Formula; Symmetry; Case; Theory; Result; expt.
ScGaZnO4; R3m; -; PBEsol; "a-axis lattice constant 3.273 Å; unit cell dimension c 25.51 Å"; -
Ge4S2SeTe; Pm; Ga substituting for Ge (next to 2 S and 1 Se), 6.25% Ga; r2SCAN+rVV10; "a-axis lattice constant 4.509 Å; unit-cell parameter b 3.778 Å; unit cell dimension c 10.98 Å; average nearest-neighbor distance at the 3-coordinate dopant site 2.687 Å; lattice volume change on a per-atom basis -1.254 %"; -
hexagonal La₂O₃; -; Cl_O defect (4-fold site), 1/18 substitution; PBE; "a-axis lattice constant 4.017 Å; unit cell dimension c 6.203 Å; average nearest-neighbor distance at the 4-coordinate dopant site 2.765 Å; lattice volume change on a per-atom basis 3.943 %"; -
Al3GaO6; R3; Hg substituting for Ga, 1 in 4; PBE; "a-axis lattice constant 4.923 Å; unit cell dimension c 13.34 Å; average nearest-neighbor distance at the 6-coordinate dopant site 2.254 Å; lattice volume change on a per-atom basis 2.861 %"; -
NbTiGe₄; Amm2, No. 38; -; PBE; "a-axis lattice constant 3.748 Å; unit-cell parameter b 3.708 Å; unit cell dimension c 14.40 Å; calculated density 7.157 g/cm³; ⟨d_NN⟩ 2.651 Å; minimum interatomic distance 2.608 Å"; -
InSe; Pnnm; P substituting for Se, 1 in 16; PBEsol; "a-axis lattice constant 4.373 Å; unit-cell parameter b 11.15 Å; unit cell dimension c 4.077 Å; average nearest-neighbor distance at the 3-coordinate dopant site 2.581 Å; lattice volume change on a per-atom basis -2.522 %"; -
ZnMgO₂; P3m1, No. 156; -; PBEsol; "a-axis lattice constant 3.266 Å; unit cell dimension c 5.125 Å; calculated density 4.269 g/cm³; ⟨d_NN⟩ 1.972 Å; minimum interatomic distance 1.964 Å"; -
1T-NbS₂; -; ε_biaxial = +1%, strain plane (0001); PBE+D3(BJ); "a-axis lattice constant 3.350 Å; unit cell dimension c 5.706 Å"; NbS2 (P-3m1): a = 3.42, c = 5.938 Å (film, 293 K, synchrotron powder XRD)
BaScO2I; C2/c; Te substituting for I, 1 in 6; PBEsol; "a-axis lattice constant 6.028 Å; unit-cell parameter b 13.86 Å; unit cell dimension c 5.631 Å; average nearest-neighbor distance at the 21-coordinate dopant site 3.966 Å; lattice volume change on a per-atom basis 0.293 %"; -
La2Pt3AuSi4; C2; Ge substituting for Si (site 1 of 2), 1 in 12; PBEsol; "a-axis lattice constant 6.122 Å; unit-cell parameter b 9.963 Å; unit cell dimension c 6.122 Å; average nearest-neighbor distance at the 4-coordinate dopant site 2.503 Å; lattice volume change on a per-atom basis 0.540 %"; -
NaNbO3; R3c; -; r²SCAN; "a-axis lattice constant 5.487 Å; unit cell dimension c 13.77 Å; calculated density 4.547 g/cm³; ⟨d_NN⟩ 1.987 Å; minimum interatomic distance 1.886 Å"; "a = 5.481, c = 13.685 Å (12 K, neutron powder diffraction); NaNbO3 (lueshite, Pbcm): density = 4.44 g/cm³"
2H-WSe₂; -; -; PBE+D3(BJ); "a-axis lattice constant 3.281 Å; unit cell dimension c 12.78 Å"; a = 3.282, c = 12.96 Å (2H hexagonal, quoted from earlier work)
WMo3S5Se3; Pm; Bi substituting for Se (next to 3 Mo), 1 in 6; PBE+D3(BJ); "a-axis lattice constant 5.538 Å; unit-cell parameter b 3.204 Å; unit cell dimension c 12.60 Å; average nearest-neighbor distance at the 3-coordinate dopant site 2.873 Å; lattice volume change on a per-atom basis 2.003 %"; -
Pd₂TiZrSi₄; Pm, No. 6; As_Si defect (site 1 of 4), 1/16 substitution; r²SCAN; "a-axis lattice constant 4.948 Å; unit-cell parameter b 3.548 Å; unit cell dimension c 7.222 Å; average nearest-neighbor distance at the 8-coordinate dopant site 2.665 Å; lattice volume change on a per-atom basis 0.661 %"; -
chalcopyrite CuGaSe2; I-42d; Pt substituting for Cu, under +0.75% of biaxial strain in the (001) plane, 1 in 8; LDA; "a-axis lattice constant 5.565 Å; unit cell dimension c 10.97 Å; average nearest-neighbor distance at the 4-coordinate dopant site 2.438 Å; lattice volume change on a per-atom basis 0.986 %"; -
Pb₅S₄Te; C2/m, No. 12; -; PBE; "a-axis lattice constant 14.31 Å; unit-cell parameter b 4.320 Å; unit cell dimension c 10.63 Å; calculated density 7.500 g/cm³; ⟨d_NN⟩ 2.989 Å; angle β between the conventional lattice vectors a and c 119.5 deg"; -